compound	space group	system	method	remark	result	observed
Sn3GeO8	Immm	Ta_Sn defect (site 2 of 2), on 1 of 6 sublattice sites	PBE	-	energy of substitution -3.4 eV	-
NiFe	Pmmn	-	PET-OMat-S (machine-learned potential)	-	atomic volume 11 Å³ per atom	NiFe (P4/mmm): volume 11.49 Å³/atom (diffraction)
cubic perovskite CaSnO3	Pm-3m	-	vdW-DF2	-	B_0 126 GPa	CaSnO3 (Pnma): bulk modulus 166 GPa (powder, ultrasonic interferometry)
InGa4N5	I-4	-	HSE06	-	computed largest E_g near the Fermi energy 2.350 eV; computed energy gap between occupied and unoccupied states 2.350 eV	In0.20Ga0.80N (alloy, P63mc): band gap 2.4 eV (film, 298 K, n-type, corrected for Fermi energy using interpolated electron mass, resonant Raman scattering)
ZrCuSi2	P4/nmm	neutral Zr interstitial, 32-atom cell, from the pure elements	PBEsol	-	formation energy 2.2 eV	-
(010) TiNbSiGe surface	Cm	film thickness 3.6 Å	PBE	-	surface formation energy 1.6 J m-2	-
GeSi9C4	Cm	-	PBEsol	doubtful: it relaxed to a cell whose proportions differ from the given one's by over 8%	DOS near E_F (about ±0.4 eV) 0.146 states/eV per atom	-
Cs2H4AsPO8	Pm	-	B3LYP	doubtful: it includes the strain energy of another functional's geometry	ΔH_mix relative to CsH2AsO4 (P21/m) and CsH2PO4 (P21/m) 2.307 meV atom⁻¹	-
(100) TiVO4 surface	Cmmm	film thickness 13.0 Å	PBE	-	average nearest-neighbor distance 1.848 angstrom; slab thickness between the outermost nuclei 12.79 angstrom; shortest interatomic distance 1.751 angstrom	-
VCr2SeSTe4	-	sheet	PET-OMat-S (machine-learned potential)	not the ground state	ΔE_mix vs. isostructural 2D VCr2Se2Te4 and 2D VCr2S2Te4 0.370 meV atom⁻¹	-
InSn	Pm-3m	-	LDA	-	computed bandgap energy 0.0 eV	InSn (phase not stated): band gap 0 eV (a metal, no gap)
(10-10) Ga3PAs2 surface	P63mc	film thickness 3.4 Å	HSE06@PBE	-	electron affinity χ 3.1 eV	-
MgHg2STe2	P3m1	(11-20) surface, 8.9 Å film	PBEsol	-	VBM depth below vacuum 5.4 eV	-
TiMo	Cmmm	neutral V_Ti defect, 32-atom host supercell, Ti-rich regime	r²SCAN	-	formation energy 2.8 eV	-
ZnCdSe2O6	P21/c	-	r²SCAN	-	computed bandgap energy 3.9 eV	-
(010) MgLa6In surface	Cm	film thickness 9.4 Å	PBE	-	work function Φ 2.8 eV	-